DFT results

| compound | space group | experimental value | theory | volume [Å³ per atom] |
|---|---|---|---|---|
| ScBiO3 | Cm | ScBiO3 (C2): volume 13.73 Å³/atom (diffraction) | DFT (PBEsol) | 14 |